Calculated properties

Q: What does r2SCAN give for CuFePt2 (I4/mmm)?
A: The energy released in the reaction with solid sulfur is 0.76 eV per S atom and the mass of S taken up in step 1 relative to initial sample mass is 25.2 %.

Task: estimate the r2SCAN result for Ca2Fe2N5Ta (P1).
Answer: enthalpy of formation -0.93 eV atom⁻¹

Task: estimate the r2SCAN result for BY4 (P2/m).
Answer: volumetric mass density 4.42 g/cm³, decomposition energy (negative if stable) 21 meV per atom, cohesive energy (E_coh) 4.70 eV atom⁻¹ and DOS at the Fermi level 0.75 per eV per atom

Q: What does r2SCAN+rVV10 give for AlInO4Sr (P2_12_12_1)?
A: The volumetric mass density is 5.34 g/cm³, the decomposition energy (negative if stable) is 70 meV per atom and the cohesive energy (E_coh) is 5.59 eV atom⁻¹.

Task: estimate the r2SCAN+rVV10 result for LaRhS3 (Pnma).
Answer: net spin moment 0.00 μB per atom

Q: What does r2SCAN give for LaPd2Ti4 (R-3m)?
A: The enthalpy of formation is -0.31 eV atom⁻¹.

Q: What does r2SCAN give for GeIn2O6Sr (Iba2)?
A: The calculated bandgap is 2.54 eV.

Experiment gives Fe4N (P-43m) a volume of 10.89 Å³/atom (diffraction).
Q: What does PBEsol give for Fe4N (I4/mmm)?
A: The volume per atom is 10.0 Å^3/atom.